DFT results

* Ti2Cu3 (#129), biaxially strained by +2.4% in the (001) plane: hybrid DFT (HSE06) V/N 14.1 A^3/atom [experimental value: unstrained Ti2Cu3 (P4/nmm): volume 13.67 Å³/atom (diffraction)]
* Cu4Ge (P4/nbm): hybrid DFT (HSE06) (remark: doubtful) density of states within about 0.2 eV of the Fermi energy 0.195 states/eV per atom
* VS (F-43m): LDA (VWN) density of states within about 0.2 eV of the Fermi energy 0.827 states/eV per atom, average Fermi velocity 2.837 10⁵ m/s, spin polarisation in the vicinity of the Fermi level 26.58 %, largest single-site spin moment (m_max) 1.826 μ_B
* Pt2F5 (#15): DFT (PBEsol) (remark: doubtful) density of states within about 0.4 eV of the Fermi energy 0.619 states/eV per atom
* ZrRuIr2 (P4/mmm): DFT (r2SCAN) V/N 15.4 A^3/atom
* ZrCu3S4 (P-43m), on the lattice of ZrAg3S4: DFT (r2SCAN) density of states within about 0.2 eV of the Fermi energy 1.085 states/eV per atom, C11 36.16 GPa, C12 -4.16 GPa, C44 -3.13 GPa
* Co4MnVS8 (#160): PBEsol+DMFT calculated bandgap 0.00 eV
* Co2RuSi2 (#160): DFT (r2SCAN) (remark: doubtful: it includes the strain energy of another functional's geometry) ΔH_f -0.27 eV/atom
* ordered K0.5Na0.5Sr0.5Ca0.5I3 (#146): HSE06+BSE BSE refractive index at 589 nm 2.066
* hafnon (HfSiO4), uniaxial strain ε = -0.5% along [001]: DFT (PBEsol) E_strain 0.368 meV atom⁻¹, axial stress under uniaxial loading (tensile positive) -2.031 GPa
* Cd4HgS4Te (Imm2): PET-OMAD-S (machine-learned potential) bulk elastic modulus 55 GPa
* In2GaP2As (Cm): DFT (r2SCAN) bulk elastic modulus 69 GPa
* WO3 (P-421m): DFT (PBEsol) calculated smallest valence-to-conduction band gap at the same k-point 1.066 eV [experimental value: WO3 (P21/c): smallest direct gap 3.5 eV (direct optical gap, photoelectrochemical)]
* CdAl2O4 (#74), lattice parameters set to CdFe2O4 values: DFT (PBEsol) directional harmonic mean hole mass ⟨1/m_h*⟩⁻¹ 1.141 mₑ, Hill shear modulus 74.27 GPa, modulus of elasticity (Hill average) 189.0 GPa, Hill-averaged Poisson ratio 0.272, v_L (polycrystal) 7.014 km s⁻¹
* dhcp Al, biaxially strained by +1.5% in the (0001) plane: DFT-LDA (remark: without LO-TO splitting) highest Γ-point phonon frequency 326 1/cm
* HgHO (#12): r2SCAN+D3(BJ) V/N 16.2 A^3/atom
* Cu3Au-type VPt3, under an applied pressure of 1.5 GPa: v2-sregTM density of states within about 0.2 eV of the Fermi energy 0.948 states/eV per atom, spin polarisation in the vicinity of the Fermi level 67.39 %, largest single-site spin moment (m_max) 1.434 μ_B [experimental value: VPt3 (phase not stated) at ambient pressure: ordered moment 1 μB (for V, 1.7 K, atomically ordered)]
* ordered Hf0.5Zr0.5TiCN (#12): DFT (PBEsol) ΔH_f -1.39 eV/atom
* Y2NiGe3 (P6/mmm): PET-OMat-S (machine-learned potential) C44 59.10 GPa, Hill-averaged Poisson ratio 0.228, v_L (polycrystal) 5.167 km s⁻¹, isotropic aggregate V_S 3.066 km s⁻¹, Debye temperature derived from elastic moduli 373.6 K
* Y2AuPd3 (#99), ε = +1.5% along [100], all other strain components zero: r2SCAN+SOC (remark: doubtful) density of states within about 0.2 eV of the Fermi energy 0.400 states/eV per atom
* ordered Sb2Se1.25S0.25Te1.5 (#8): HSE06+D3(BJ) calculated bandgap 0.64 eV
* Hf2MnNi2 (#71): MACE-MPA-0 (machine-learned potential) (remark: without LO-TO splitting) highest Γ-point phonon frequency 251 1/cm
* Al6P4SbAs (#21): evGW@r2SCAN calculated smallest valence-to-conduction band gap at the same k-point 2.062 eV
* Fe2Co3Pt (#164), uniaxial strain ε = +1.2% along [0001]: DFT (PBEsol) lattice constant a 3.996 Å, length of lattice vector c 5.071 Å, density 11.45 g/cc, average nearest-neighbor distance 2.408 Å, min. Co–1NN distance 2.354 Å, maximum first-shell bond length around cobalt 2.713 Å